## Ti3Ta2NbRu6 (Fmm2), V substituting for Ti (site 3 of 3), 1 in 6
PBEsol results
electronic DOS in a window of about ±0.4 eV centered on the Fermi energy: 1.069 states/eV per atom
electron spin polarization in an energy window around EF: 9.82 %
net spin magnetization integrated over the cell: 1.994 μ_B
largest local spin magnetic moment μ_spin: 1.198 μ_B

## Mg6Si2N (Fm-3m), (111) surface, 19.5 Å film
PBEsol results
electronic DOS in a window of about ±0.2 eV centered on the Fermi energy: 0.313 states/eV per atom

## cubic AuPtTi₆ (No. 200)
PBEsol results
electronic DOS in a window of about ±0.4 eV centered on the Fermi energy: 1.140 states/eV per atom

## monoclinic BBa₂Ir₂Sn₂ (No. 12), Ru_Ir defect, 1 in every 8 substituted
HSE06 results
electronic DOS in a window of about ±0.4 eV centered on the Fermi energy: 0.284 states/eV per atom

## hexagonal C₂SbSc₄Te (No. 187), (112̄0) facet, slab thickness = 3.4 Å
r2SCAN results
average nearest-neighbor distance: 2.310 Å
vertical distance between the film's topmost and bottommost nuclei: 3.167 Å
shortest nearest-neighbor distance: 2.083 Å

## bcc Ag
PET-OMAD-S (machine-learned potential) results
average volume per atom: 17 Å³/atom
expt.: Ag (Fm-3m): volume 17.06 Å³/atom (diffraction)

## monoclinic ordered ZnS₀.₅Se₀.₂₅Te₀.₂₅ (No. 6), biaxial ε∥ = -2.4% in (001) ∥ {10-10}_hex of the parent lattice
PBEsol results
lattice parameter a: 6.349 Å
cell length b: 3.866 Å
length of lattice vector c: 6.991 Å

## TiTaNi2Al4 (Pmm2)
MACE-MPA-0 (machine-learned potential) results
average volume per atom: 14 Å³/atom